Computed values

| formula | symmetry | system | theory | result | experiment |
|---|---|---|---|---|---|
| (210)-oriented Ca₂CuAlO₄ surface | P4/mmm | - | r2SCAN | specific surface energy 1.21 J/m² | - |
| (110)-oriented BaIrO₂ surface | Cmcm | - | r2SCAN | specific surface energy 0.60 J/m² | - |
| (107)-oriented Sc₃Ag₂Zn₂ surface | I4/mmm | - | r2SCAN | specific surface energy 1.40 J/m² | - |
| ordered Hg₀.₃Cd₀.₇F₂ | C2/m | - | r2SCAN+rVV10 | incompressibility 116 GPa | - |
| Na₃O(OH) | Pnma | compare: mixture | BEEF-vdW against the same mixture relaxed again | BEEF-vdW energy relative to the mixture of competing phases 26 meV per atom | - |
| PdV2O6 | P-1 | - | r2SCAN+U+rVV10 | incompressibility 115 GPa | - |
| Co₂NiSn₃ | Cmmm | - | r2SCAN | incompressibility 112 GPa | - |
| Ag7NiAl8Te15I | P1 | - | HSEsol | volume 29.2 Å3/atom | - |
| (010)-oriented Cs₁₆Rb₈La₈H₄OF₄₂ surface | P1 | - | r2SCAN | specific surface energy 0.26 J/m² | - |
| ordered Hf₀.₅Zr₀.₅Ni₃ | Fm3̄m | - | PBEsol | formation energy from the elements -0.48 eV atom⁻¹ | - |
| ScHfAsP | P4/nmm | - | r2SCAN+rVV10 | net magnetization 0.00 μB per atom | - |
| CsHf8Zr4N16 | R-3m | - | PBEsol | density 7.69 g cm⁻³; E_hull (compound itself excluded from the hull) 76 meV per atom; DOS at the Fermi level 0.25 per eV per atom | - |
| LiAl5O2N4 | P2/m | - | r2SCAN | incompressibility 160 GPa | - |
| B2 RuSi | - | - | r2SCANh | calculated VBM–CBM gap 0.00 eV | RuSi (P213): band gap 0.31 eV (activated resistivity) |
| PrMg₃₅B₇₂ | P6/mmm | - | r2SCAN | density 2.81 g cm⁻³; E_hull (compound itself excluded from the hull) 28 meV per atom; DOS at the Fermi level 0.23 per eV per atom | - |
| HgSe | C2/c | - | r2SCAN+rVV10 | shear modulus G 11 GPa; Young's modulus of elasticity 28 GPa | HgSe (F-43m): shear modulus 14.8 GPa (isotropic average of measured elastic constants) |